Computed values

Hg$_{2}$SnSe$_{4}$ [I$\bar{4}$, #82] by r2SCAN => clamped-ion permittivity ε$_{∞}$ computed with the r2SCAN functional 9.53
Li$_{2}$CN$_{2}$ (lithium carbodiimide) [I4/mmm, #139] by r2SCAN => clamped-ion permittivity ε$_{∞}$ computed with the r2SCAN functional 2.64
CaCuScS$_{3}$ [Cmcm, #63] by r2SCAN => clamped-ion permittivity ε$_{∞}$ computed with the r2SCAN functional 7.20
Zn$_{2}$P$_{2}$Se$_{6}$ (zinc phosphorus triselenide) [R$\bar{3}$, #148] by r2SCAN => clamped-ion permittivity ε$_{∞}$ computed with the r2SCAN functional 7.72
TlCaF$_{3}$ [Pnma, #62] by r2SCAN => clamped-ion permittivity ε$_{∞}$ computed with the r2SCAN functional 2.81
BaSnBrCl3 [P21/m] by r2SCAN => clamped-ion permittivity ε$_{∞}$ computed with the r2SCAN functional 4.20
AgAlSeS [P3m1, #156] by r2SCAN => clamped-ion permittivity ε$_{∞}$ computed with the r2SCAN functional 7.61
SrCaSi$_{2}$P$_{4}$ [I$\bar{4}$, #82] by r2SCAN => clamped-ion permittivity ε$_{∞}$ computed with the r2SCAN functional 8.71
BaCeF$_{6}$ [R$\bar{3}$, #148] by r2SCAN => clamped-ion permittivity ε$_{∞}$ computed with the r2SCAN functional 2.74
Pt$_{3}$Sn$_{2}$Se$_{6}$ [P3m1, #156] by r2SCAN => clamped-ion permittivity ε$_{∞}$ computed with the r2SCAN functional 13.26
β-platinum(IV) oxide [Pnnm, #58] by r2SCAN => clamped-ion permittivity ε$_{∞}$ computed with the r2SCAN functional 13.71
LiMgCd3P3 [Cm] by r2SCAN => clamped-ion permittivity ε$_{∞}$ computed with the r2SCAN functional 9.49
Pb3O(BO3)F [Pbcm] by r2SCAN => clamped-ion permittivity ε$_{∞}$ computed with the r2SCAN functional 4.57
Ba$_{2}$CaTaO$_{5}$(OH) [Cm, #8] by r2SCAN => clamped-ion permittivity ε$_{∞}$ computed with the r2SCAN functional 3.83
NaSbTe$_{2}$ [R$\bar{3}$m, #166] by r2SCAN => clamped-ion permittivity ε$_{∞}$ computed with the r2SCAN functional 14.02
clinopyroxene CaZnGe$_{2}$O$_{6}$ [C2/c, #15] by r2SCAN => clamped-ion permittivity ε$_{∞}$ computed with the r2SCAN functional 3.48
Cs$_{2}$NaAlAs$_{2}$ [Ibam, #72] by r2SCAN => clamped-ion permittivity ε$_{∞}$ computed with the r2SCAN functional 6.10
SrCa$_{2}$I$_{6}$ [C2/m, #12] by r2SCAN => clamped-ion permittivity ε$_{∞}$ computed with the r2SCAN functional 3.42
LaTiTaO$_{6}$ [P312, #149] by r2SCAN => clamped-ion permittivity ε$_{∞}$ computed with the r2SCAN functional 4.54
MgIn$_{2}$Se$_{4}$ (magnesium indium selenide) [I$\bar{4}$, #82] by r2SCAN => clamped-ion permittivity ε$_{∞}$ computed with the r2SCAN functional 5.98
CsHg$_{2}$ScCl$_{6}$ [C2/m, #12] by r2SCAN => clamped-ion permittivity ε$_{∞}$ computed with the r2SCAN functional 4.01
NaI (sodium iodide) [P6$_{3}$/mmc, #194] by r2SCAN => clamped-ion permittivity ε$_{∞}$ computed with the r2SCAN functional 2.70; vs experimental value: NaI (Fm-3m): electronic permittivity 2.93
Tl$_{2}$MgBr$_{4}$ [I4/mmm, #139] by r2SCAN => clamped-ion permittivity ε$_{∞}$ computed with the r2SCAN functional 4.00
rhombohedral AuCs$_{3}$Te$_{2}$ [R$\bar{3}$c] by r2SCAN => clamped-ion permittivity ε$_{∞}$ computed with the r2SCAN functional 3.76
TlIn$_{3}$Br$_{4}$ [Pmm2, #25] by r2SCAN => clamped-ion permittivity ε$_{∞}$ computed with the r2SCAN functional 6.63
Na$_{2}$InGaTe$_{4}$ [I$\bar{4}$, #82] by r2SCAN => clamped-ion permittivity ε$_{∞}$ computed with the r2SCAN functional 5.93
perovskite strontium stannate [Pnma, #62] by r2SCAN => clamped-ion permittivity ε$_{∞}$ computed with the r2SCAN functional 3.96
ordered Hf$_{0.75}$Ti$_{0.25}$O$_{2}$ [I$\bar{4}$2m, #121] by r2SCAN => clamped-ion permittivity ε$_{∞}$ computed with the r2SCAN functional 5.00
NaAlTe2 [I4/mcm] by r2SCAN => clamped-ion permittivity ε$_{∞}$ computed with the r2SCAN functional 6.62
LuY(BO3)2 [R-3] by r2SCAN => clamped-ion permittivity ε$_{∞}$ computed with the r2SCAN functional 3.22
CdAlSbTe [P3m1] by r2SCAN => clamped-ion permittivity ε$_{∞}$ computed with the r2SCAN functional 8.79
Cs$_{2}$GeI$_{2}$Cl$_{2}$ [Fmm2, #42] by r2SCAN => clamped-ion permittivity ε$_{∞}$ computed with the r2SCAN functional 3.63